First-principles data

α-quartz GeO2 (P3221), Bi substituting for Ge, 16.7% Bi by HSE06 → computed width of the largest electronic gap close to E_F 2.537 eV, computed electronic gap between occupied and empty levels 1.555 eV, net spin magnetization integrated over the cell 1 Bohr magnetons, largest local magnetic moment (spin contribution) 0.295 Bohr magnetons; vs measured: undoped GeO2 (hexagonal, quartz type, P3121): band gap = 6.6 eV
Cd2TeSe (P-4m2, #115) by PBE → computed width of the largest electronic gap close to E_F 0.400 eV, computed electronic gap between occupied and empty levels 0.400 eV
W2Mo2S7Se (Pm), sheet, 1 layer by PBE0@PBE → computed E_g^dir 3.042 eV
HfTe2 (P-3m1, #164), titanium-for-hafnium substitution, site fraction 1/9 by PET-OMAD-S (machine-learned potential) (remark: doubtful: it includes the strain energy of another functional's geometry) → substitution energy 0.45 eV
chloromagnesite (MgCl2), neutral chlorine vacancy, Mg-rich limit, 36-atom supercell by PBE+D3(BJ) → defect formation energy 1.66 eV
Ti2NbTa2C5 (R3m, #160) by r²SCAN → average DOS within approximately ±0.4 eV of the Fermi level 0.287 states/eV per atom
CrSiTe3 (R-3, #148), two-dimensional crystal, 1-layer-thick film by PBE → largest local magnetic moment (spin contribution) 2.898 Bohr magnetons
PbZnSe2 (R3m, #160), two-dimensional crystal, 4-layer slab by PBE+D3(BJ) → cleaving energy 0.34 J/m^2
RhAl3 (110) (P4/mmm, #123), film 6.0 angstroms in thickness by r²SCAN (remark: doubtful: it includes the strain energy of another functional's geometry) → surface formation energy 1.65 J/m^2
Cs2HfS3 (010) (P2_1/m, #11), film 3.9 angstroms in thickness by PET-MAD-S 1.6 (machine-learned potential) → surface formation energy 0.16 J/m^2
AgCuAl2 (100) (Imm2, #44), film 7.3 angstroms in thickness by PW91 (remark: doubtful) → average DOS within approximately ±0.2 eV of the Fermi level 0.237 states/eV per atom
MgCdTe2 (R3m, #160), neutral magnesium-on-cadmium antisite, supercell of 28 atoms by PBE → average outward displacement of the defect's nearest neighbors -0.044 angstrom, maximum change in position of a host atom 0.045 angstrom
In3P2Sb (P2), neutral P vacancy (site 2 of 3), 24-atom cell by PBEsol → average outward displacement of the defect's nearest neighbors -0.229 angstrom, maximum change in position of a host atom 0.506 angstrom
WMo2S6, two-dimensional crystal by PBEsol → conduction band minimum below the vacuum level 4.15 eV
In2Al2AsSb3 (R3m, #160), cadmium-for-indium substitution (site 1 of 2), site fraction 1/8 by LDA → substitution energy 0.35 eV
Cd2AsBr (P3m1), (11-20) surface, 9.0 Å film by PBE+D3 (remark: doubtful: it includes the strain energy of another functional's geometry) → surface formation energy 0.24 J/m^2
CdSiP2, (11-20)-oriented film, ~8 Å thick, indexed on the ordered crystal's axes, outermost P replaced by As by PBE → conduction band minimum below the vacuum level 4.50 eV
CdI2-type MgI2 (P-3m1), sheet, 4 layers by LDA → conduction band minimum below the vacuum level 3.02 eV
TiPtSe4 (P-3m1, #164), neutral titanium vacancy, relative to the pure elements, supercell of 36 atoms by PET-OMAD-S (machine-learned potential) (remark: doubtful: it includes the strain energy of another functional's geometry) → defect formation energy 5.48 eV
NiB (Cmcm) by BLYP (remark: doubtful: it includes the strain energy of another functional's geometry) → heat of formation -0.11 eV per atom; vs measured: formation enthalpy = -46 kJ/mol (quoted from thermochemical reference data)
fluorite-type CoSi2 (Fm-3m), (111) surface, 12.4 Å film by PBE → electron work function 5.02 eV; vs measured: CoSi2 (Fm-3m): work function = 4.4 eV (approximate mid-value of reported values)
HfZr2N3 (Immm) by SevenNet-l3i5 (machine-learned potential) → mean atomic volume 12.1 Å^3/atom
Al5P2As3 (100) (I-4m2, #119), film 7.9 angstroms in thickness by PBEsol → ionization potential (IP) 5.46 eV
ZrNCl (R-3m), sheet, 2 layers by r²SCAN+D3(BJ) → average nearest-neighbour interatomic distance 2.337 angstrom, separation of the outermost nuclei along the surface normal 15.45 angstrom, avg. interlayer spacing 9.221 angstrom
WMoSSe3 (P3m1, #156), neutral sulfur vacancy, relative to the pure elements, supercell of 24 atoms by r²SCAN (remark: doubtful: it includes the strain energy of another functional's geometry) → defect formation energy 3.49 eV
Y3InP3N (P4/mmm, #123) by r²SCAN → heat of formation -1.16 eV per atom
rock-salt TaC (001), film 11.2 angstroms in thickness by PBE → electron work function 3.62 eV; vs measured: work function = 4.3 eV ((001) face, experiment quoted from Aizawa)
TiSiGe (110) (F222, #22), film 6.3 angstroms in thickness by PBE (remark: doubtful: it includes the strain energy of another functional's geometry) → surface formation energy 1.62 J/m^2
RuCuAl2 (P4/mmm) by PET-OMAD-S (machine-learned potential) → bulk elastic modulus 159 GPa
NbMo3S8 (P-6m2, #187), neutral sulfur vacancy (site 4 of 4), relative to the pure elements, supercell of 36 atoms by PET-OMat-S (machine-learned potential) (remark: doubtful: it includes the strain energy of another functional's geometry) → defect formation energy 2.05 eV
Al2In2BP5 (Cm), (010) surface, 7.7 Å film by r²SCAN → average nearest-neighbour interatomic distance 2.221 angstrom, film thickness measured between the outermost atomic centers 6.671 angstrom, shortest nearest-neighbor distance 1.931 angstrom
ZrPtSi2 (Pmc2_1, #26) by PBEsol (remark: without LO-TO splitting) → ω_max(Γ) 364 cm-1